Calculated properties

- yttrium trifluoride [Pm-3m]: PET-MAD-S 1.6 (machine-learned potential) bulk modulus K 81 GPa
- ordered Sn0.2Ge0.8 [R3m]: GFN1-xTB (tight binding) bulk modulus K 66 GPa
- simple cubic arsenic: PBE+D3(BJ) bulk modulus K 90 GPa; vs experiment: As (R-3m): bulk modulus = 41.2 GPa (single crystal, single-crystal X-ray diffraction in helium at room temperature)
- C15 LaMg2 [Fd-3m]: DFT-PBE bulk modulus K 36 GPa
- antifluorite Rb2S [Fm-3m]: CHGNet 0.3.0 (machine-learned potential) bulk modulus K 14 GPa
- In6Ni4Rb [P-6m2]: SevenNet-l3i5 (machine-learned potential) bulk modulus K 61 GPa
- AuMn [Pm-3m]: CHGNet 0.3.0 (machine-learned potential) (remark: not the ground state) bulk modulus K 100 GPa
- cubic perovskite rubidium nickel fluoride: DFT-PBE bulk modulus K 74 GPa
- barium bromide [Fm-3m], on the lattice of BaCl2: DFT-PBEsol bulk modulus K 53 GPa; vs experiment: unstrained BaBr2 (Pnma): bulk modulus = 38.6 GPa
- Nb2S5 [I4/mmm]: SevenNet-l3i5 (machine-learned potential) bulk modulus K 53 GPa
- Sr2AlTaO6 [P4/mmm]: DFT-PBEsol bulk modulus K 181 GPa
- scandium mononitride [P63mc], on the lattice of InN: PET-OMat-S+D3(BJ) (machine-learned potential) bulk modulus K 97 GPa; vs experiment: ScN (Fm-3m): bulk modulus = 221 GPa (powder, synchrotron XRD in a diamond anvil cell to 53.9 GPa)
- OsPb [P213]: DFT (LDA) bulk modulus K 167 GPa
- PbFCl-type lanthanum oxyiodide [P4/nmm]: DFT-PBEsol (remark: doubtful: it relaxed to a cell whose proportions differ from the given one's by over 8%) bulk modulus K 26 GPa
- Si [Ia-3]: DFT-PBEsol bulk modulus K 92 GPa; vs experiment: bulk modulus = 117 GPa (Si-III (bc8), pressure derivative fixed at 5, compression)
- orthorhombic strontium zirconium oxide [Pnma]: DFT-r2SCAN bulk modulus K 160 GPa; vs experiment: bulk modulus = 157 GPa (powder, quoted from McKnight et al. and Knight and Bull)